DFT results

| Crystal | Space group | Case | Functional | Remark | Volume [Å³ per atom] | experimental value |
|---|---|---|---|---|---|---|
| KInH<sub>2</sub> | Cmcm, No. 63 | - | HSE | doubtful: two programs disagree under PBEsol | 22.1 | - |
| BaMgPH | P3m1, No. 156 | - | optB88-vdW | - | 21.6 | - |
| MgCd<sub>3</sub>S<sub>4</sub> | P3m1, No. 156 | - | vdW-DF-cx | - | 24.5 | - |
| Mg<sub>2</sub>PbS<sub>3</sub> | P-3m1, No. 164 | biaxial ε<sub>∥</sub> = -1%, (0001) plane | PET-OMAD-S (machine-learned potential) | - | 19.8 | - |
| Al<sub>2</sub>AsSb | P3m1, No. 156 | biaxial ε<sub>∥</sub> = +0.5%, (0001) plane | GGA-PBEsol | - | 26.1 | - |
| Cr<sub>2</sub>MoRu | R-3m, No. 166 | - | MACE-MPA-0 (machine-learned potential) | - | 13.3 | - |
| MgZn<sub>7</sub>Si<sub>4</sub> | P-43m, No. 215 | - | PET-OMat-S (machine-learned potential) | - | 17.7 | - |
| Ti<sub>4</sub>GaB<sub>2</sub>S | P-6m2, No. 187 | - | HSE | - | 13.9 | - |
| RuCu2Al3 | P-3m1 | - | r²SCAN | - | 13.0 | - |
| ScZrN<sub>2</sub> | C2/m, No. 12 | - | GGA-PBEsol | - | 11.4 | - |
| ScTi<sub>5</sub>W<sub>2</sub>Zn<sub>4</sub> | I4/mmm, No. 139 | - | GGA-PBEsol | - | 15.7 | - |
| gold(II) sulfate | I-4, No. 82 | - | r2SCAN+D4 | - | 13.0 | AuSO4 (Pbca): volume 14.71 Å³/atom (diffraction) |